Relaxed structures from a DFT study of Au on Ge's site in GeO2 (P3121)

They can include metastable forms and reference structures, such as a clean host or a free molecule. Learned potentials proposed many of the starting structures, and made any amorphous part.

A periodic cell (1 Au, 23 Ge and 48 O atoms, charge +4, atomic moments summing to 0.8 μB), relaxed in DD-RSH-CAM with forces of up to 0.38 eV/Å left:
72
Lattice="-4.9875 -8.6387 0 -9.9751 0 0 0 0 -11.3487" pbc="T T T"
Ge -8.882 -6.328 -11.314
Ge -1.151 -1.959 -11.301
O -4.311 -4.416 -10.947
O -1.825 -0.438 -10.798
O -9.38 -4.849 -10.651
O -9.141 -7.633 -10.026
O -6.185 -2.783 -10.003
O -11.229 -2.935 -9.879
Au -11.03 -8.388 -9.632
O -8.484 -1.244 -9.592
Ge -5.253 -4.192 -9.502
Ge -2.786 -0.059 -9.427
Ge -10.308 -4.272 -9.31
O -8.098 -0.166 -9.262
O -6.214 -5.54 -9.061
O -3.795 -1.333 -8.893
O -11.336 -5.535 -8.737
O -6.897 -8.012 -8.138
O -4.285 -3.897 -8.121
O -9.162 -3.8 -8.113
O -11.095 -8.149 -7.78
Ge -6.096 -6.555 -7.666
Ge -3.683 -2.404 -7.528
Ge -11.044 -6.483 -7.315
O -4.477 -6.86 -7.163
O -9.357 -6.408 -6.998
O -2.055 -2.596 -7.016
Ge -8.689 -3.214 -6.6
O -7.019 -2.922 -6.622
O -6.82 -5.899 -6.219
O -4.549 -1.733 -6.205
O -9.546 -1.841 -6.069
O -12.058 -6.031 -6.037
Ge -3.744 -6.332 -5.688
Ge -1.25 -1.908 -5.664
Ge -8.399 -6.167 -5.628
Ge -6.075 -1.998 -5.488
O -9.026 -4.474 -5.234
O -1.785 -0.342 -5.234
O -4.358 -4.835 -5.066
O -6.819 -0.501 -5.12
O -13.895 -7.434 -4.375
O -8.632 -7.213 -4.299
O -11.332 -3.019 -4.33
O -6.03 -2.91 -4.002
Ge -7.699 -8.604 -3.837
Ge -10.228 -4.222 -3.842
Ge -7.857 -0.041 -3.826
Ge -5.293 -4.419 -3.708
O -11.025 -5.704 -3.575
O -3.618 -1.386 -3.407
O -8.78 -1.372 -3.234
O -6.421 -5.528 -3.062
O -11.889 -8.119 -2.505
O -6.788 -8.251 -2.42
O -9.308 -3.931 -2.435
O -4.119 -4.056 -2.302
Ge -11.189 -6.614 -2.12
Ge -3.475 -2.355 -2.015
Ge -8.697 -2.418 -1.88
Ge -6.342 -6.719 -1.793
O -7.095 -2.852 -1.363
O -9.718 -6.966 -1.307
O -4.678 -6.708 -1.317
O -1.947 -2.659 -1.327
O -12.102 -5.691 -0.952
Ge -3.782 -5.311 -0.938
O -4.465 -1.754 -0.751
O -9.505 -1.746 -0.51
O -7.226 -6.252 -0.384
Ge -6.035 -2.171 -0.248
O -6.403 -0.353 -0.123

A periodic cell (24 Ge and 48 O atoms), relaxed in DD-RSH-CAM with forces of up to 0.25 eV/Å left:
72
Lattice="-4.9875 -8.6387 0 -9.9751 0 0 0 0 -11.3487" pbc="T T T"
O -9.269 -4.703 -10.82
O -4.29 -4.702 -10.833
O -6.78 -0.386 -10.828
O -1.793 -0.383 -10.822
O -13.747 -7.279 -9.98
O -8.754 -7.285 -9.98
O -11.256 -2.967 -9.984
O -6.262 -2.954 -9.972
Ge -12.714 -8.558 -9.46
Ge -7.724 -8.562 -9.452
Ge -10.221 -4.239 -9.456
Ge -5.234 -4.24 -9.458
O -11.194 -5.541 -8.897
O -6.206 -5.539 -8.889
O -8.704 -1.218 -8.9
O -3.715 -1.219 -8.892
O -11.691 -8.132 -8.139
O -6.702 -8.13 -8.135
O -9.203 -3.806 -8.133
O -4.207 -3.815 -8.14
Ge -11.062 -6.636 -7.572
Ge -6.07 -6.636 -7.567
Ge -8.578 -2.313 -7.574
Ge -3.588 -2.316 -7.57
O -9.446 -6.895 -7.037
O -4.455 -6.896 -7.034
O -6.968 -2.582 -7.026
O -1.976 -2.58 -7.029
O -11.937 -6.049 -6.204
O -6.95 -6.049 -6.204
O -9.459 -1.729 -6.209
O -4.473 -1.735 -6.208
Ge -13.553 -6.308 -5.669
Ge -8.567 -6.307 -5.673
Ge -11.072 -1.989 -5.669
Ge -6.085 -1.993 -5.667
O -9.198 -4.809 -5.108
O -4.208 -4.811 -5.104
O -6.705 -0.494 -5.104
O -1.723 -0.491 -5.106
O -13.689 -7.405 -4.346
O -8.702 -7.401 -4.348
O -11.197 -3.088 -4.348
O -6.213 -3.093 -4.346
Ge -10.217 -4.384 -3.782
Ge -5.229 -4.385 -3.783
Ge -7.725 -0.064 -3.783
Ge -2.74 -0.062 -3.783
O -11.244 -5.661 -3.251
O -8.75 -1.34 -3.252
O -3.773 -1.335 -3.254
O -6.257 -5.659 -3.249
O -11.764 -8.241 -2.415
O -6.779 -8.24 -2.417
O -9.268 -3.921 -2.416
O -4.275 -3.919 -2.421
Ge -11.18 -6.71 -1.883
Ge -6.19 -6.712 -1.884
Ge -8.685 -2.39 -1.883
Ge -3.701 -2.388 -1.888
O -9.567 -6.909 -1.32
O -4.582 -6.92 -1.316
O -7.074 -2.594 -1.318
O -2.09 -2.584 -1.323
O -12.06 -6.036 -0.564
O -7.071 -6.04 -0.564
O -9.569 -1.723 -0.565
O -4.578 -1.726 -0.563
Ge -8.684 -6.234 -0.002
Ge -3.696 -6.229 -0.004
Ge -6.191 -1.919 -0.003
Ge -1.207 -1.914 -0.002

A periodic cell (1 Au, 23 Ge and 48 O atoms, charge +1), relaxed in r2SCAN with forces of up to 0.12 eV/Å left:
72
Lattice="-4.9875 -8.6387 0 -9.9751 0 0 0 0 -11.3487" pbc="T T T"
Ge -8.853 -6.333 -11.309
Ge -1.099 -1.905 -11.33
O -1.803 -0.346 -10.878
O -9.388 -4.758 -10.793
O -4.223 -4.576 -10.782
O -9.092 -7.536 -9.979
O -6.358 -2.866 -10.041
O -11.309 -2.924 -9.913
Au -11.383 -8.441 -9.502
Ge -5.34 -4.179 -9.468
Ge -7.763 -8.634 -9.442
Ge -10.308 -4.264 -9.364
O -8.713 -1.394 -9.137
O -8.327 -0.056 -9.127
O -6.345 -5.543 -8.982
O -3.778 -1.331 -8.916
O -11.317 -5.573 -8.778
O -6.742 -8.137 -8.098
O -9.185 -3.845 -8.075
O -4.325 -3.903 -8.05
O -11.267 -8.223 -7.557
Ge -6.047 -6.592 -7.588
Ge -8.52 -2.308 -7.567
Ge -3.575 -2.402 -7.531
Ge -10.934 -6.534 -7.324
O -4.335 -6.772 -7.21
O -9.186 -6.505 -7.081
O -1.888 -2.664 -7.104
O -6.864 -2.616 -7.06
O -9.385 -1.6 -6.199
O -4.35 -1.73 -6.093
O -6.699 -6.003 -6.04
O -11.873 -5.866 -5.991
Ge -13.564 -6.25 -5.695
Ge -11.037 -1.968 -5.7
Ge -8.394 -6.137 -5.567
Ge -6.037 -1.94 -5.647
O -1.736 -0.41 -5.23
O -6.729 -0.422 -5.137
O -4.202 -4.72 -5.044
O -9.008 -4.589 -5.005
O -13.918 -7.413 -4.41
O -8.773 -7.351 -4.325
O -11.262 -3.025 -4.308
O -6.215 -2.99 -4.212
Ge -7.894 -0.09 -3.87
Ge -2.8 -0.094 -3.875
Ge -5.343 -4.429 -3.762
Ge -10.238 -4.349 -3.761
O -11.284 -5.717 -3.409
O -3.801 -1.478 -3.376
O -8.89 -1.446 -3.356
O -6.506 -5.604 -3.187
O -11.919 -8.285 -2.472
O -6.86 -8.368 -2.402
O -4.191 -4.11 -2.252
O -9.378 -4.007 -2.259
Ge -11.224 -6.764 -1.988
Ge -6.376 -6.781 -1.852
Ge -8.662 -2.441 -1.909
Ge -3.539 -2.38 -1.9
O -6.97 -2.752 -1.505
O -9.59 -7.014 -1.403
O -4.661 -6.828 -1.425
O -1.899 -2.669 -1.386
Ge -3.807 -5.406 -0.883
O -12.099 -5.827 -0.748
O -4.425 -1.83 -0.519
O -9.421 -1.671 -0.512
O -7.154 -6.171 -0.397
Ge -6.169 -1.896 -0.183
O -6.669 -0.231 -0.053

A periodic cell (1 Au, 23 Ge and 48 O atoms, charge -1), relaxed in r2SCAN with forces of up to 0.17 eV/Å left:
72
Lattice="-4.9875 -8.6387 0 -9.9751 0 0 0 0 -11.3487" pbc="T T T"
Ge -8.608 -6.262 -11.345
Ge -11.116 -2.019 -11.32
O -1.75 -0.432 -10.876
O -6.278 -0.02 -10.937
O -4.275 -4.88 -10.794
O -9.278 -4.724 -10.832
O -14.071 -7.942 -10.656
O -11.404 -3.113 -9.96
O -6.226 -2.861 -10.015
O -8.719 -7.301 -9.934
Ge -7.689 -8.637 -9.458
Ge -5.296 -4.268 -9.503
Au -7.655 -0.001 -9.455
Ge -10.283 -4.37 -9.415
O -6.417 -5.522 -8.954
O -3.727 -1.338 -8.985
O -11.216 -5.772 -8.898
O -9.076 -0.69 -8.24
O -4.288 -3.914 -8.088
O -9.251 -3.759 -8.131
O -11.255 -8.619 -7.978
O -6.739 -8.203 -8.041
Ge -10.964 -6.927 -7.562
Ge -6.129 -6.617 -7.596
Ge -3.619 -2.377 -7.572
Ge -8.696 -2.215 -7.456
O -4.409 -6.737 -7.244
O -9.268 -6.864 -7.079
O -7.013 -2.632 -7.079
O -1.96 -2.646 -7.03
O -11.849 -6.204 -6.186
O -4.447 -1.685 -6.174
O -6.855 -6 -6.103
O -9.44 -1.938 -5.867
Ge -13.551 -6.272 -5.761
Ge -6.138 -1.908 -5.733
Ge -8.543 -6.201 -5.625
Ge -1.183 -2.009 -5.576
O -4.15 -4.696 -5.202
O -6.806 -0.386 -5.165
O -1.782 -0.402 -5.176
O -9.244 -4.671 -5.138
O -13.879 -7.373 -4.415
O -8.799 -7.293 -4.259
O -6.26 -2.978 -4.328
O -11.388 -3.07 -4.182
Ge -5.235 -4.321 -3.856
Ge -12.824 -8.638 -3.784
Ge -7.776 -8.637 -3.785
Ge -10.224 -4.315 -3.71
O -6.394 -5.57 -3.383
O -3.806 -1.348 -3.314
O -11.246 -5.661 -3.237
O -8.888 -1.266 -3.152
O -11.796 -8.251 -2.402
O -6.774 -8.235 -2.393
O -4.257 -3.966 -2.426
O -9.138 -3.94 -2.365
Ge -6.169 -6.631 -1.99
Ge -3.553 -2.435 -1.944
Ge -11.127 -6.731 -1.832
Ge -8.562 -2.365 -1.805
O -4.452 -6.716 -1.696
O -1.866 -2.64 -1.463
O -9.435 -6.956 -1.395
O -6.861 -2.44 -1.379
O -12.002 -6.013 -0.483
O -6.948 -5.994 -0.536
O -4.282 -1.763 -0.496
O -9.396 -1.9 -0.322
Ge -3.711 -6.427 -0.107
Ge -5.976 -1.71 -0.006

A periodic cell (1 Au, 23 Ge and 48 O atoms, charge +1), relaxed in r2SCAN with forces of up to 0.52 eV/Å left:
72
Lattice="-4.9875 -8.6387 0 -9.9751 0 0 0 0 -11.3487" pbc="T T T"
Ge -8.826 -6.319 -11.305
Ge -1.108 -1.911 -11.333
O -1.794 -0.349 -10.871
O -9.357 -4.737 -10.798
O -4.253 -4.6 -10.792
O -9.063 -7.505 -9.969
O -6.354 -2.861 -10.016
O -11.311 -2.94 -9.92
Au -11.423 -8.453 -9.467
Ge -5.344 -4.192 -9.468
Ge -7.758 -8.624 -9.444
Ge -10.298 -4.272 -9.374
O -8.723 -1.443 -9.136
O -8.354 -0.081 -9.074
O -6.36 -5.542 -8.966
O -3.792 -1.314 -8.927
O -11.29 -5.602 -8.807
O -6.737 -8.149 -8.089
O -9.203 -3.876 -8.052
O -4.305 -3.905 -8.07
Ge -6.05 -6.6 -7.582
Ge -8.527 -2.336 -7.562
O -11.284 -8.214 -7.528
Ge -3.58 -2.394 -7.547
Ge -10.921 -6.527 -7.325
O -4.333 -6.762 -7.22
O -9.178 -6.516 -7.065
O -1.89 -2.636 -7.125
O -6.87 -2.62 -7.048
O -9.384 -1.603 -6.205
O -4.354 -1.727 -6.107
O -6.69 -6.005 -6.032
O -11.873 -5.822 -6.017
Ge -13.551 -6.247 -5.71
Ge -11.039 -1.964 -5.713
Ge -8.383 -6.129 -5.556
Ge -6.036 -1.931 -5.644
O -1.725 -0.404 -5.228
O -4.197 -4.722 -5.053
O -6.699 -0.411 -5.106
O -8.992 -4.58 -4.996
O -13.903 -7.413 -4.427
O -8.763 -7.345 -4.321
O -11.271 -3.033 -4.331
O -6.206 -2.983 -4.213
Ge -7.884 -0.085 -3.86
Ge -2.797 -0.094 -3.878
Ge -5.336 -4.425 -3.772
Ge -10.243 -4.348 -3.769
O -11.264 -5.733 -3.422
O -3.804 -1.469 -3.381
O -8.876 -1.449 -3.359
O -6.506 -5.6 -3.205
O -6.861 -8.371 -2.401
O -11.937 -8.272 -2.445
O -4.196 -4.109 -2.264
O -9.405 -3.996 -2.257
Ge -11.212 -6.759 -1.986
Ge -6.368 -6.781 -1.873
Ge -8.666 -2.441 -1.906
Ge -3.565 -2.381 -1.906
O -4.644 -6.827 -1.465
O -6.985 -2.77 -1.486
O -9.589 -7.015 -1.38
O -1.926 -2.664 -1.382
Ge -3.805 -5.409 -0.892
O -12.097 -5.815 -0.755
O -4.445 -1.814 -0.528
O -9.435 -1.667 -0.519
O -7.133 -6.159 -0.419
Ge -6.184 -1.909 -0.171
O -6.704 -0.25 -0.016
